First-principles data

According to DFT (PBEsol), GaAuPdHf (F4̄3m, No. 216) (remark: without LO-TO splitting) has a highest-frequency Γ mode without LO–TO splitting of 136 cm^-1.

At the PET-MAD-S 1.6 (machine-learned potential) level, PtWZr₆ (I4/mmm, No. 139) (uniaxially strained by -2.4% along [110], zero transverse strain) shows a lowest ω_opt(Γ) (< 0 if imaginary) of 93.26 cm^-1.

At the DFT (PBEsol) level, RhBaO₆I (P312, No. 149) ([112̄0], [0001] shear strain component = +2.25%) shows an ε(0) of 11.

According to EAM (force field), AgCu (Pmma) has a lowest ω_opt(Γ) (< 0 if imaginary) of 78.13 cm^-1.

At the SG4 level, hcp Os shows a calculated energy gap of 0.0 eV. As measured, it has a band gap of 0 eV (a metal, no gap).

At the mTASK level, GaBiS₃ (P2₁/m, No. 11) shows a hole effective mass mh* harmonically averaged over directions of 1.765 m_0.

According to PET-OMat-S (machine-learned potential), AuNa₂Cl (Fm3̄m, No. 225) has an E_form of -0.9 eV/atom.

At the rev-vdW-DF2 level, GaTi₂In₃Pd₆ (Cmmm, No. 65) shows a density of electronic states g(E) within roughly 0.4 eV on either side of the Fermi level of 0.525 states/eV per atom.